We ran PET-OMAD-S (machine-learned potential) on I1 Mg2 P1 (space group #166) (remark: without LO-TO splitting) and found that its highest optical phonon frequency at Γ is 303 cm⁻¹.
We ran revPBE on antifluorite Mg2Sn (space group Fm-3m) (at 3 GPa) (remark: without LO-TO splitting) and found that its highest optical phonon frequency at Γ is 258 cm⁻¹. Measurements on Mg2Sn (antifluorite, Fm-3m) at ambient pressure find a highest zone-centre phonon of 221 cm⁻¹ (ceramic, 300 K, Raman spectroscopy).
We ran PBEsol on Al3P2Sb (space group Imm2) (remark: without LO-TO splitting) and found that its highest optical phonon frequency at Γ is 428 cm⁻¹.
When ordered Zn0.5Hg0.5Se (space group #156) is calculated with Stillinger-Weber (force field) (remark: without LO-TO splitting), the highest optical phonon frequency at Γ is 317 cm⁻¹.
When AlB2N3 (space group I-4m2) (-1% biaxial strain in the (100) plane) is calculated with PBEsol (remark: without LO-TO splitting), the highest optical phonon frequency at Γ is 1120 cm⁻¹.
We ran PET-OMat-S (machine-learned potential) on C1 N2 Nb1 W2 (space group #156) (remark: without LO-TO splitting) and found that its highest optical phonon frequency at Γ is 694 cm⁻¹.
When ordered Sc0.5In0.5N (space group #115) is calculated with PET-MAD-S 1.6 (machine-learned potential) (remark: without LO-TO splitting), the highest optical phonon frequency at Γ is 585 cm⁻¹.
We ran PBEsol on BeZnSeTe (space group R3m) (remark: without LO-TO splitting) and found that its highest optical phonon frequency at Γ is 516 cm⁻¹.
We ran PBEsol on Ge1 Hf1 O4 (space group #65) (remark: without LO-TO splitting) and found that its highest optical phonon frequency at Γ is 800 cm⁻¹.
We ran PBEsol on Bi1 Te2 Tl1 (space group #166) (remark: without LO-TO splitting) and found that its highest optical phonon frequency at Γ is 108 cm⁻¹.
When TiNiSi (space group F-43m) (+2.4% uniaxial strain along [001]) is calculated with PBEsol (remark: without LO-TO splitting), the highest optical phonon frequency at Γ is 349 cm⁻¹.
When ordered Mg0.5Zn0.5Se (space group #156) is calculated with revPBE (remark: without LO-TO splitting), the highest optical phonon frequency at Γ is 275 cm⁻¹.
We ran PET-OMAD-S (machine-learned potential) on defect chalcopyrite CdGa2S4 (space group I-4) (at 1.5 GPa) (remark: without LO-TO splitting) and found that its highest optical phonon frequency at Γ is 367 cm⁻¹. Experimentally, CdGa2S4 (I-4) at ambient pressure has a highest zone-centre phonon of 363 cm⁻¹ (single crystal, room-temperature Raman).
When ordered PdGe0.5Si0.5 (space group #25) is calculated with MACE-MPA-0 (machine-learned potential) (remark: without LO-TO splitting), the highest optical phonon frequency at Γ is 277 cm⁻¹.
We ran PBEsol on N1 Ru1 W1 (space group #129) (remark: without LO-TO splitting) and found that its highest optical phonon frequency at Γ is 642 cm⁻¹.
We ran MACE-MPA-0 (machine-learned potential) on Al1 Cu2 Ru1 (space group #216) (remark: without LO-TO splitting) and found that its highest optical phonon frequency at Γ is 300 cm⁻¹.
We ran MACE-MPA-0 (machine-learned potential) on B1 ScSb (+1% (110) biaxial strain) (remark: without LO-TO splitting) and found that its highest optical phonon frequency at Γ is 195 cm⁻¹.
We ran PBEsol on W2Al3 (space group I4/mmm) (remark: without LO-TO splitting) and found that its highest optical phonon frequency at Γ is 356 cm⁻¹.
We ran PBEsol on C1 Mo2 N2 Ti1 (space group #187) (remark: without LO-TO splitting) and found that its highest optical phonon frequency at Γ is 692 cm⁻¹.
We ran PBE on fluorite CaF2 (under 4 GPa pressure) (remark: without LO-TO splitting) and found that its highest optical phonon frequency at Γ is 329 cm⁻¹. Measurements on CaF2 (fluorite, Fm-3m) at ambient pressure find a highest zone-centre phonon of 320 cm⁻¹ (Raman spectroscopy).
When Mo2 Ta1 W1 (space group #10) is calculated with MACE-MPA-0 (machine-learned potential) (remark: without LO-TO splitting), the highest optical phonon frequency at Γ is 225 cm⁻¹.
When hexagonal CdS is calculated with PBEsol (remark: without LO-TO splitting), the highest optical phonon frequency at Γ is 296 cm⁻¹. In the lab, CdS (F-43m) shows a highest zone-centre phonon of 246 cm⁻¹ (film, 4.1 nm, 100 K, in situ resonant Raman).
When ordered Hf0.5Ti0.5N (space group #187) is calculated with r2SCAN (remark: without LO-TO splitting), the highest optical phonon frequency at Γ is 674 cm⁻¹.
When TiMoC (space group I-4m2) is calculated with PBEsol (remark: without LO-TO splitting), the highest optical phonon frequency at Γ is 771 cm⁻¹.